1. Mg2TiO4 (space group Pbam): DFT-r2SCAN incompressibility 160 GPa [measured: Mg2TiO4 (alloy, Fd-3m): bulk modulus 175 GPa (synchrotron XRD in diamond-anvil cell to 14.9 GPa)]